Calculated properties

According to PET-OMAD-S (machine-learned potential), B2NP (I-42d) has a volume of 8.5 Å³ per atom.
At the SevenNet-l3i5 (machine-learned potential) level, monoclinic Hg1 Mg5 O6 (C2/m, monoclinic) shows a volume of 10.7 Å³ per atom.
According to LDA, tetragonal Ba1 La2 O2 (I4/mmm, tetragonal) has a volume of 31.6 Å³ per atom.
According to MACE-MPA-0 (machine-learned potential), trigonal Ga4 In2 P1 Sb5 (P3m1, trigonal) has a volume of 30.3 Å³ per atom.
At the SCAN level, rhombohedral Ba1 Bi1 O6 Sb1 Sr1 (R3, rhombohedral) shows a volume of 15.2 Å³ per atom.
According to PBEsol, hexagonal Al1 Mo1 N1 Si1 (P6₃mc, hexagonal) has a volume of 11.9 Å³ per atom.
According to r²SCAN, rhombohedral Cd1 S4 Zn3 (R3m, rhombohedral) (at 3 GPa) has a volume of 20.2 Å³ per atom.
According to HSE06+D3(BJ), beta-selenium dioxide ((001) biaxial strain, ε = -0.8%) has a volume of 13.9 Å³ per atom. When unstrained SeO2 (P42/mbc) is measured, the volume is 14.75 Å³/atom (286 K, diffraction).